First-principles data

[r2SCAN meta-GGA] AuCu3-type YTl3: electronic density of states near the Fermi level (within about 0.2 eV) = 0.469 states/eV per atom, ⟨vF⟩ = 6.997 10⁵ m/s
[r2SCAN meta-GGA] MgSn2HgSe4 (P2/m, monoclinic), neutral Mg on the Sn site (site 1 of 2), relative to the pure elements, supercell of 32 atoms: ΔEf = -2.04 eV
[HSE06 hybrid DFT] Sn3Ge3Si4 (Cm, monoclinic), P-on-Ge substitution (next to 1 Ge, 1 Si and 2 Sn), 1 of 9 replaced (remark: doubtful: it includes the strain energy of another functional's geometry): energy of substitution = 0.61 eV
[r2SCAN+rVV10] FeNi5Pt8In2 (Fmmm, orthorhombic): magnetic moment = 0.60 μ_B/atom
[HSE06 hybrid DFT] Y2S2Te (Immm): calculated energy gap = 2.64 eV
[r2SCAN+D3(BJ)] Ga3PAsSb (Pmn2_1, orthorhombic), Pb-on-Ga substitution (next to 1 As, 2 P and 1 Sb), 1 of 12 replaced (remark: doubtful: it includes the strain energy of another functional's geometry): energy of substitution = 1.70 eV
[DFT (PBEsol)] IrPdGe (P4/nmm, tetragonal), Ni-on-Ir substitution, 1 of 8 replaced: cell parameter a = 3.797 Å, c = 6.301 Å, average distance from the dopant site to its 12 nearest neighbors = 2.681 Å, per-atom volume change ΔV/V0 = -1.706 %
[HISS+SOC] MgCd2S2Te (11-20) (P3m1, trigonal), 4.2 Å thick film (remark: doubtful: it includes the strain energy of another functional's geometry): E_surf = 0.29 J/m²
[SevenNet-l3i5 (machine-learned potential)] MgBi2O6 (P42/mnm), F substituting for O (site 1 of 2), 1 in 24: energy of substitution = -2.17 eV
[RS-DDH+SOC] Ga7AlSb8 (Pmm2, orthorhombic), neutral Al on the Ga site (site 2 of 5), supercell size: 32 atoms: calculated largest energy gap near the Fermi level = 0.406 eV, calculated ε(lowest unoccupied) − ε(highest occupied) = 0.406 eV
[HSE06 hybrid DFT] CaLaCuSe2Te (Cmcm, orthorhombic), neutral Cu on the Te site, relative to the pure elements, supercell of 36 atoms (remark: doubtful: it includes the strain energy of another functional's geometry): ΔEf = 4.25 eV
[r2SCAN meta-GGA] Ba4Al (I4/m, tetragonal): atomic volume = 52.6 Å³/atom
[DFT (PBEsol)] Zr2BiO2 (101) (I4/mmm, tetragonal), 7.1 Å thick film: WF = 2.68 eV
[vdW-DF2] ZnSb2 (P4_32_12, tetragonal), Cd-on-Zn substitution, 1 of 8 replaced: energy of substitution = 0.19 eV
[vdW-DF-cx] cadmium dibromide (P6_3mc, hexagonal), free-standing 2D crystal, layer count 4: E_vac − E_CBM = 4.40 eV
[rVV10] Ba2OsH6 (Fm-3m, cubic): calculated minimum direct band gap = 2.078 eV
[BEEF-vdW] Pt3Zn2 (R-3m), (10-11) surface, 4.8 Å film: electronic density of states near the Fermi level (within about 0.2 eV) = 0.663 states/eV per atom
[N12-SX] Cd2Zn3Te5 (Cm), neutral Te vacancy (site 4 of 5), 30-atom cell: calculated largest energy gap near the Fermi level = 1.962 eV, calculated ε(lowest unoccupied) − ε(highest occupied) = 1.962 eV; vs measured: Cd0.4Zn0.6Te (alloy, zincblende, F-43m): optical gap 1.7 eV (film, direct, thermally evaporated, annealed at 400 C in Ar, UV-VIS-NIR spectroscopy)
[SevenNet-0 (machine-learned potential)] CaMg2AsSb (P3m1), neutral Ca-on-Mg antisite (4-fold site), 45-atom cell, from the pure elements: ΔEf = -0.33 eV
[PET-MAD-S 1.6 (machine-learned potential)] HfZrSn (100) (P4/nmm, tetragonal), 4.1 Å thick film: E_surf = 1.75 J/m²
[DFT (PBEsol)] BaZnGa (P6_3/mmc, hexagonal), neutral Zn on the Ga site, supercell size: 24 atoms: electronic density of states near the Fermi level (within about 0.4 eV) = 0.843 states/eV per atom
[DFT-LDA] YGa6 (P4/nbm), (101) surface, 9.2 Å film: WF = 4.49 eV
[DFT (PBEsol)] RhPt2Ni2Al5 (P4/mmm), (110) surface, 4.2 Å film: electronic density of states near the Fermi level (within about 0.2 eV) = 0.612 states/eV per atom
[r2SCAN meta-GGA] iron(III) arsenate (100) (Pmn2_1, orthorhombic), 11.6 Å thick film (remark: not the ground state): calculated energy gap = 1.06 eV
[DFT (PBEsol)] Sr2Pd5P2 (P4/mmm, tetragonal), neutral B interstitial, supercell size: 36 atoms: electronic density of states near the Fermi level (within about 0.4 eV) = 0.318 states/eV per atom
[MACE-MPA-0 (machine-learned potential)] TaW2Mo5 (I4/mmm), Zr substituting for W, 1 in 8: energy of substitution = -0.04 eV
[MGGAC] La6GeTe5 (C2/m, monoclinic): electronic density of states near the Fermi level (within about 0.4 eV) = 0.520 states/eV per atom
[r2SCAN meta-GGA] MgNb3O8 (Cm, monoclinic), Cl-on-O substitution (site 2 of 8), Cl doping level: 6.25%: electronic density of states near the Fermi level (within about 0.4 eV) = 0.404 states/eV per atom
[evGW0@PBEsol] BaHgSe2 (Pmc2_1, orthorhombic), Cd-on-Hg substitution (3-fold site), Cd doping level: 12.5%: calculated largest energy gap near the Fermi level = 1.742 eV, calculated ε(lowest unoccupied) − ε(highest occupied) = 1.742 eV; vs measured: undoped BaHgSe2 (Pmc21): band gap 1.56 eV (optical diffuse reflectance spectroscopy)
[HSE06+D3] LaTlI (P-3m1), sheet, 2 layers: cleavage energy = 0.15 J/m²
[DFT-LDA] Na3B20 (Cmmm), neutral B vacancy (site 4 of 6), 46-atom cell: electronic density of states near the Fermi level (within about 0.4 eV) = 0.072 states/eV per atom
[DFT (PBEsol)] CoAuAgSn2 (P3m1, trigonal): elastic modulus C13 = 86.05 GPa, elastic modulus C33 = 139.6 GPa, elastic modulus C44 = 28.05 GPa, highest spin moment of any atom = 0.136 Bohr magnetons, Poisson's ratio νH in the Hill approximation = 0.409, longitudinal acoustic velocity (polycrystalline average) = 3.568 km/s